| crystal | space group | case | method | remark | result | lab value |
|---|---|---|---|---|---|---|
| alpha-Mg | - | - | GGA-PBE | - | lowest ω_opt(Γ) (< 0 if imaginary) 162.7 cm^-1 | - |
| Cl1 I1 K2 | P4/mmm, No. 123 | - | PBE+D3(BJ) | - | hole eff. mass (directional harmonic avg.) 1.084 m_0 | - |
| Hf2 N4 Ti1 Zr1 | P4mm, No. 99 | - | GGA-PBEsol | - | D(E) averaged from about 0.2 eV below to about 0.2 eV above EF 0.352 states/eV per atom; G_VRH 167.8 GPa; E_VRH 418.8 GPa; elastic tensor component C11 493.6 GPa; elastic tensor component C12 226.9 GPa; elastic tensor component C13 112.2 GPa | - |
| Mg1 O2 Zn1 | P4/mmm, No. 123 | +0.8% biaxial strain in the (110) plane | PET-MAD-S 1.6 (machine-learned potential) | - | strain energy 1.070 meV atom⁻¹; mean in-plane stress (negative in compression) 2.195 GPa | - |
| NbFeAs | F-43m | - | HSE03 | - | calculated energy band gap 1.20 eV | - |
| D022 TiAl₃ | I4/mmm, No. 139 | +1.6% uniaxial strain along [001] | EAM (force field) | doubtful: it relaxed to a cell whose proportions differ from the given one's by over 8% | strain energy 1.078 meV atom⁻¹; stress along the uniaxial loading direction (positive for tension) 1.308 GPa | - |
| AlB2N3 | I-4m2 | -0.8% biaxial strain in the (001) plane | GGA-PBEsol | - | lattice strain perpendicular to the (001) planes 0.452 % | - |
| C2 Si1 W1 | P6₃mc, No. 186 | - | PET-OMAD-S (machine-learned potential) | without LO-TO splitting | top zone-centre optical mode 776 cm^-1 | - |
| C1 N2 Ti2 V1 | I4mm, No. 107 | - | SevenNet-l3i5 (machine-learned potential) | - | E_form -1.26 eV atom⁻¹ | - |
| As2 Cu1 Sc1 | P4/nmm, No. 129 | - | GGA-PBEsol | - | D(E) averaged from about 0.2 eV below to about 0.2 eV above EF 0.286 states/eV per atom; G_VRH 56.13 GPa; E_VRH 143.1 GPa; elastic tensor component C11 188.2 GPa; elastic tensor component C12 70.62 GPa; elastic tensor component C13 75.77 GPa | - |
| Al2 In1 N3 | P3m1, No. 156 | - | GW (G0W0 from PBE) | - | calculated direct band gap 2.262 eV | - |
| Co2 Hf1 Si2 | I4/mmm, No. 139 | - | GGA-PBEsol | - | E_form -0.84 eV atom⁻¹ | - |
| fluorite-type PtAl₂ | - | - | GGA-PBEsol | - | elastic tensor component C44 46.29 GPa; Hill-averaged Poisson ratio 0.365; longitudinal wave speed cL in a polycrystal 4.919 km s⁻¹; polycrystalline shear wave velocity 2.267 km s⁻¹; Debye temperature from elastic wave velocities 295.3 K | - |
| InTe-II | - | at 3 GPa | GGA-PBEsol | - | D(E) averaged from about 0.2 eV below to about 0.2 eV above EF 0.434 states/eV per atom; ⟨vF⟩ 10.63 10⁵ m/s | - |
| Lu1 Rb1 S2 | R3̄m, No. 166 | - | GGA-PBEsol | - | elastic tensor component C13 27.19 GPa; elastic tensor component C33 91.45 GPa; elastic tensor component C44 30.41 GPa; Hill-averaged Poisson ratio 0.238; longitudinal wave speed cL in a polycrystal 4.112 km s⁻¹; polycrystalline shear wave velocity 2.412 km s⁻¹ | - |
| alpha-Ta₂C | P3̄m1, No. 164 | - | GGA-PBEsol | - | in-plane ρλ product 24.29 10⁻¹⁶ Ω m²; c-axis resistivity scaling figure of merit (ρ0λ) 21.50 10⁻¹⁶ Ω m² | - |
| tetragonal LaC2 | I4/mmm | - | r²SCAN | - | D(E) averaged from about 0.2 eV below to about 0.2 eV above EF 0.315 states/eV per atom; ⟨vF⟩ 7.709 10⁵ m/s; polarization-averaged intraband plasma energy 5.917 eV; ab-plane unscreened plasma frequency 5.411 eV; c-axis Drude plasma frequency 6.816 eV; direction-averaged resistivity scaling figure of merit (ρ0λ) 12.27 10⁻¹⁶ Ω m² | - |
| Cu3Pt | Pm-3m | - | MEAM (force field) | - | mixing energy relative to Pt and Cu in the Fm3̄m structure -111.4 meV atom⁻¹ | - |
| 4H-Ag | P63/mmc | - | r²SCAN | - | V/N 17.3 Å³/atom | volume 18.04 Å³/atom (diffraction) |
| Ti2TaRu3 | P4/mmm | - | LDA+SOC | doubtful | D(E) averaged from about 0.2 eV below to about 0.2 eV above EF 0.552 states/eV per atom | - |
| Al2 As2 Ga1 P1 | P3m1, No. 156 | - | PBEsol+D3(BJ) | - | hole eff. mass (directional harmonic avg.) 0.199 m_0 | - |
| K3 Li1 | Fm3̄m, No. 225 | - | WC | - | D(E) averaged from about 0.4 eV below to about 0.4 eV above EF 0.683 states/eV per atom | - |
| SiSn | P-6m2 | +2.25% biaxial strain in the (0001) plane | GGA-PBE | - | strain energy 10.77 meV atom⁻¹; mean in-plane stress (negative in compression) 2.679 GPa | - |
| Cd2 Mg1 S3 | P3m1, No. 156 | - | GGA-PBEsol | - | incompressibility 60 GPa | - |